La2HfO5 (Pnma); HSE06 hybrid DFT; theoretical band gap 5.6 eV
ZrGeO4 (I41/amd); HSE06 hybrid DFT; theoretical band gap 6.4 eV
chalcopyrite ZnSiAs₂; DD-r2SCANH with spin-orbit coupling; theoretical band gap 1.8 eV; vs lab value: band gap 1.7 eV (chalcopyrite, 298 K)
RbTaO3 (Pm-3m); HSE06 hybrid DFT; theoretical band gap 3.5 eV
MgAl₃NOF₁₂ (P1, #1); HSE06 hybrid DFT; theoretical band gap 3.9 eV
zirconium iodide (ZrI₂) (P6₃/mmc, #194); DD-r2SCANH with spin-orbit coupling; theoretical band gap 0.9 eV; vs lab value: ZrI2 (α (β-MoTe2 type), P21/m): band gap 0.1 eV (approximate, electrical)
sodium tungsten oxide (NaW₃O₈) (Amm2, #38); r2SCAN meta-GGA; theoretical band gap 0.0 eV
Pt₅InBi intermetallic (P4/mmm, #123); r2SCAN meta-GGA; theoretical band gap 0.0 eV
cubic BaTiO3 (Pm-3m); HSE06 hybrid DFT; theoretical band gap 3.2 eV; vs lab value: band gap 3.41 eV (thermal gap from high-temperature equilibrium conductivity (above 600 C), conductivity minimum vs PO2)
thallium copper sulfide (TlCu₂S₂) (I4/mmm, #139); r2SCAN+rVV10; theoretical band gap 0.0 eV
In₅ON₄ (P3̄m1, #164); r2SCAN meta-GGA; theoretical band gap 0.0 eV
BaSrTi2O6 (P4/mmm); r2SCAN meta-GGA; theoretical band gap 2.2 eV; vs lab value: BaSrTi2O6 (alloy, Pm-3m): band gap 3.46 eV (film, optical absorption edge)